Simulation summary

GGA-PBE predicts that Sn3SiGe2C6 (010) (#8) (10.2 Å film) has an electron affinity of 4.45 eV.
DFT-LDA predicts that a neutral Nb vacancy in Zr2NbMoN4 (Pmm2) (32-atom cell) has a density of states within about 0.4 eV of the Fermi level of 0.345 states/eV per atom.
PBEsol+D3 gives SrB6 (110) (#221) (14.8 Å film) a work function of 4.83 eV. When SrB6 (Pm-3m) is measured, the work function is 2.67 eV (Richardson constant 0.14 A/cm2K2).
PET-MAD-S 1.6+D3(BJ) (machine-learned potential) gives Bi4Te3Se3 (#166) a volume of 31.7 Å³ per atom.
MS2 gives a free-standing 2D crystal of MoWS4 (#8) (1 layer) an ionization potential of 5.97 eV.
GGA-PBEsol gives a neutral Y vacancy in YTaW4 (F-43m) (24-atom cell, from the pure elements) a formation energy of 5.48 eV.
GGA-PBEsol gives a neutral native Ni interstitial in Ga16Ni7Ti6 (#225) (29-atom cell, from the pure elements) a formation energy of -0.87 eV.
TPSS gives a neutral Mg-site vacancy in ZnMgF4 (#65) (under -2% of biaxial strain in the (001) plane ({001} on the underlying tetragonal axes), 24-atom cell) (remark: doubtful) a net spin moment of the cell of 2 μB.
PBE+D3(BJ) gives a free-standing 2D crystal of BO2N (#25) (1 layer) a cleavage energy of 0.22 J/m².
PBEsol+D3(BJ) gives AlCu3 (100) (#59) (6.4 Å film) a work function of 4.87 eV.
GGA-PBE predicts that the (11-20) surface of delafossite PdCoO2 (R-3m) (7.0 Å film) has a density of states within about 0.2 eV of the Fermi level of 0.534 states/eV per atom.
DFT-LDA gives a neutral Ga vacancy (site 4 of 4) in InGa4AlN6 (Cm) (36-atom cell) a mean outward shift of the defect site's first shell of neighbours of 0.194 Å and a largest shift of a host atom of 0.273 Å.
GGA-PBEsol gives TaHfSi4 (#11) a mean distance from Ta to its 10 nearest neighbours of 2.715 Å.
PBE+D3(BJ) predicts that a sheet of ZnPS3 (C2/m) (1 layer) has a hole mass (harmonic mean over directions) of 0.478 m_e.
GGA-PBEsol gives monoclinic Cd3TeO6 a lattice constant a of 5.516 Å, a lattice constant b of 5.664 Å, a lattice constant c of 9.771 Å and a β of the conventional cell of 124.3 °. In the lab, Cd3TeO6 (P21/c) shows a = 5.499, b = 5.639 Å (X-ray diffraction, on the paper's own axes).
ADP (force field) gives CuTa (10-10) (#166) (6.5 Å film) a surface energy of 1.87 J/m².